Computed values

## NiAl7 (C2/m)
EAM (force field) results
lowest Γ-point phonon frequency excluding acoustic modes (imaginary reported as negative): 116.9 cm⁻¹

## Rb$_2$CaMgSb$_2$ (P-4m2, No. 115)
SOGGA results
formation energy: -0.6 eV atom⁻¹

## Rb2TlI3 (Immm), +0.75% biaxial strain in the (001) plane
r2SCAN meta-GGA results
calculated energy band gap: 3.8 eV

## K$_4$Se$_3$S (P3m1, No. 156)
r2SCAN meta-GGA results
static ε$_r$: 6

## HfIr2Cu (I4/mmm)
DFT (PBEsol) results
θ$_D$^el: 305.0 K

## AlGa$_3$CO$_4$ (Cc, No. 9)
r2SCAN+D4 results
remark: doubtful: it includes the strain energy of another functional's geometry
formation energy: -1.8 eV atom⁻¹

## Zn$_5$S$_4$Se (I-4, No. 82)
r2SCAN meta-GGA results
harmonic mean of the directional hole effective masses: 0.378 mₑ

## Ni$_6$Ga$_4$MgAl (I4/mmm, No. 139)
vdW-DF2 results
remark: doubtful: it includes the strain energy of another functional's geometry
formation energy: -0.1 eV atom⁻¹

## Ruddlesden-Popper Ba$_2$ZrO$_4$ (I4/mmm, No. 139), under biaxial strain of -4.5% in the (001) plane
DFT (PBEsol) results
cell volume per atom: 16 Å^3/atom
experiment: unstrained Ba2ZrO4 (I4/mmm): volume = 17.16 Å³/atom (diffraction)

## YLuV2Se8 (I-4), +0.75% biaxial strain in the (001) plane
r2SCAN meta-GGA results
lowest Γ-point phonon frequency excluding acoustic modes (imaginary reported as negative): 48.17 cm⁻¹

## VWNbC$_3$ (Imm2, No. 44)
DFT (PBEsol) results
formation energy: -0.3 eV atom⁻¹

## La$_3$TaO$_7$ (C222$_1$, No. 20)
HSE06 hybrid DFT results
calculated energy band gap: 5.3 eV
experiment: La3TaO7 (orthorhombic weberite, Cmcm): band gap = 4.6 eV